DFT results

Task: estimate the DFT-r2SCAN result for Al7MgLa2 (P-4m2, No. 115).
Answer: unscreened free-electron (Drude) plasma energy 3.97 eV, smallest principal Drude plasma energy ħω_p 3.74 eV, lowest volume plasmon energy Ep 13.08 eV, plasmonic quality factor −ε1/ε2 at 633 nm 0.07, solar absorptance αs (opaque) 37 % and visible light transmittance of a 10 nm film 17 %

Q: What does r2SCAN+rVV10 give for SnCrS3 (P2_1/m, No. 11)?
A: The volume per atom is 20.4 Å3/atom.

Task: estimate the r2SCAN+rVV10 result for PaPbNS2 (P4/nmm, No. 129).
Answer: CBM effective mass 1.60 mₑ

Q: What does r2SCAN+rVV10 give for C14H9BrO3S (P2_1, No. 4)?
A: The conduction-band effective mass along b is 22 mₑ, the electron mass in a direction 29° away from the perpendicular to the b–c plane is 22 mₑ and the electron effective mass along a direction 15° from [10−1] is 25 mₑ.

Task: estimate the r2SCAN+U result for VMg2F6 (P4_2/mnm, No. 136).
Answer: electron eff. mass (ab plane) 0.57 mₑ and electron effective mass along c 0.52 mₑ

Q: What does DFT-r2SCAN give for NiSr2Si2 (C2/m, No. 12)?
A: The Ni–Si nearest-neighbor distance is 2.31 Å and the Sr–Si nearest-neighbor distance is 3.09 Å.

Q: What does DFT-r2SCAN give for In4Mg2Sc (Cmmm, No. 65)?
A: The Sc 3d electron count per atom (filled states) is 2.0, the Sc 3d-band center vs. EF (occupied states) is -1.45 eV, the In 5s electron count per atom (filled states) is 1.3, the In 5s-band center vs. EF (occupied states) is -5.51 eV, the In 5p electron count per atom (filled states) is 2.5 and the In 5p-band center vs. EF (occupied states) is -2.66 eV.

Task: estimate the DFT-r2SCAN result for Cu4Pt7Rh (P-3m1, No. 164).
Answer: incompressibility 233 GPa

As measured, GdTaO4 (C2/c) has a Curie-Weiss temperature of -2.77 K (fitted from 50 to 300 K, by magnetic susceptibility, on a polycrystal).
Q: What does DFT-r2SCAN give for GdTaO4 (Cmc21)?
A: The θCW is -5.6 K.

Task: estimate the DFT-r2SCAN result for Fe14WGe (Cmmm, No. 65).
Answer: electric field gradient (EFG) Vzz at tungsten nuclei 17.7 ×10²¹ V/m², tungsten electric field gradient (EFG) asymmetry parameter 0.33, electric field gradient (EFG) Vzz at germanium nuclei 2.31 ×10²¹ V/m², germanium electric field gradient (EFG) asymmetry parameter 0.66, magnitude of the Ge quadrupole coupling constant 10.9 MHz and maximum germanium nuclear quadrupole resonance (NQR) frequency 1.76 MHz

Task: estimate the r2SCAN+rVV10 result for AuLaBaTeSe2 (Cmcm, No. 63).
Answer: Ba 5p electron count per atom (filled states) 6.0, centre of gravity of the occupied Ba 5p states with respect to the top of the valence band -13.29 eV, La 5d electron count per atom (filled states) 1.9, La 4f electron count per atom (filled states) 0.2, centre of gravity of the occupied La 4f states with respect to the top of the valence band -1.33 eV and Au 5d electron count per atom (filled states) 9.7

Q: What does DFT-r2SCAN give for Au3BaCsH6 (R3, No. 146)?
A: The hole effective mass in the ab plane is 6.0 mₑ and the mh* along c is 3.8 mₑ.

Task: estimate the r2SCAN+rVV10 result for Fe3Te2 (Ibam).
Answer: DOS(EF) (with SOC) 0.44 per eV per atom

Task: estimate the DFT-r2SCAN result for cubic RuBaO3.
Answer: Ba 5p electron count per atom (filled states) 5.9, Ba 5p-band center vs. EF (occupied states) -11.97 eV, Ru 4d electron count per atom (filled states) 5.9, Ru 4d-band center vs. EF (occupied states) -4.06 eV, O 2p electron count per atom (filled states) 5.0 and O 2p-band center vs. EF (occupied states) -4.18 eV

Task: estimate the DFT-r2SCAN result for RhW4Nb5 (P4/mmm, No. 123).
Answer: formation enthalpy -0.11 eV per atom

Q: What does r2SCAN+U give for MoTl4F7 (C2/m, No. 12)?
A: The net spin moment is 0.00 Bohr magnetons per atom.

Task: estimate the r2SCAN+rVV10 result for C5H6OS (P2_1/c, No. 14).
Answer: density-of-states mass of conduction electrons 4.2 mₑ, Nc at 300 K 2.2e+20 cm⁻³, energy separation between the two lowest conduction bands 0.00 eV, hole mass 14 mₑ, valence-band density-of-states effective mass 11 mₑ and VB effective density of states at 300 K 9.6e+20 cm⁻³

Task: estimate the DFT-r2SCAN result for Ni4CaSi2 (I4/mcm, No. 140).
Answer: spectral width of the hyperbolic regime 0.00 eV and average interband ε₂ between 800 and 2500 nm 34

Q: What does DFT-r2SCAN give for Ag3Ge5P6 (I-43m, No. 217)?
A: The average QTAIM charge of Ag is 0.13 e, the average QTAIM charge of Ge is 0.61 e and the average QTAIM charge of P is -0.58 e.

Q: What does DFT-r2SCAN give for Ba3BiB3O9 (R-3, No. 148)?
A: The volume per atom is 14.7 Å3/atom.

Task: estimate the DFT-r2SCAN result for PtCu6Au5 (Immm).
Answer: volume per atom 14.3 Å3/atom

Task: estimate the r2SCAN+rVV10 result for LaAg2CsCl6 (C2/c, No. 15).
Answer: volume per atom 31.6 Å3/atom

Task: estimate the DFT-r2SCAN result for RuY2B6 (Pbam, No. 55).
Answer: average interband ε₂ between 800 and 2500 nm 11

Task: estimate the DFT-r2SCAN result for Ga3Au2Sc3 (P-62m, No. 189).
Answer: unscreened free-electron (Drude) plasma energy 4.33 eV, smallest principal Drude plasma energy ħω_p 3.20 eV, lowest volume plasmon energy Ep 13.34 eV, plasmonic quality factor −ε1/ε2 at 633 nm 0.40, solar absorptance αs (opaque) 36 % and visible light transmittance of a 10 nm film 27 %

Task: estimate the DFT-r2SCAN result for Pt2Pd2NiTi (Pmc2_1, No. 26).
Answer: net spin moment 0.08 Bohr magnetons per atom

Q: What does DFT-r2SCAN give for SrAt2·2H2O (C2/c, No. 15)?
A: The CBM effective mass is 0.23 mₑ.

Q: What does DFT-r2SCAN give for Al8YBa3 (R3m, No. 160)?
A: The unscreened free-electron (Drude) plasma energy is 3.99 eV, the smallest principal Drude plasma energy ħω_p is 3.68 eV, the lowest volume plasmon energy Ep is 11.66 eV, the plasmonic quality factor −ε1/ε2 at 633 nm is 0.28, the solar absorptance αs (opaque) is 37 % and the visible light transmittance of a 10 nm film is 22 %.

Task: estimate the DFT-r2SCAN result for azurite (Cu3(CO3)2(OH)2).
Answer: C11 75.0 GPa, C12 34.0 GPa, C13 48.2 GPa, C22 78.5 GPa, C23 40.1 GPa and C33 118 GPa

Q: What does DFT-r2SCAN give for ordered Ba0.75Ca0.25Zn (P4/mmm, No. 123)?
A: The unscreened free-electron (Drude) plasma energy is 4.22 eV, the smallest principal Drude plasma energy ħω_p is 3.58 eV, the lowest volume plasmon energy Ep is 8.72 eV, the plasmonic quality factor −ε1/ε2 at 633 nm is 0.44, the solar absorptance αs (opaque) is 34 % and the visible light transmittance of a 10 nm film is 37 %.

Task: estimate the DFT-r2SCAN result for BiY2O2 (I4/mmm, No. 139).
Answer: average QTAIM charge of Y 2.08 e, average QTAIM charge of Bi -1.28 e and average QTAIM charge of O -1.44 e

Q: What does DFT-HSE06 give for Fe5Y2Si4 (Fmmm, No. 69)?
A: The computed band gap is 0.00 eV.

Task: estimate the r2SCAN+U result for NiK4O4 (P4_2/nmc, No. 137).
Answer: E above hull 67 meV atom⁻¹ and volumetric mass density 2.92 g/cm^3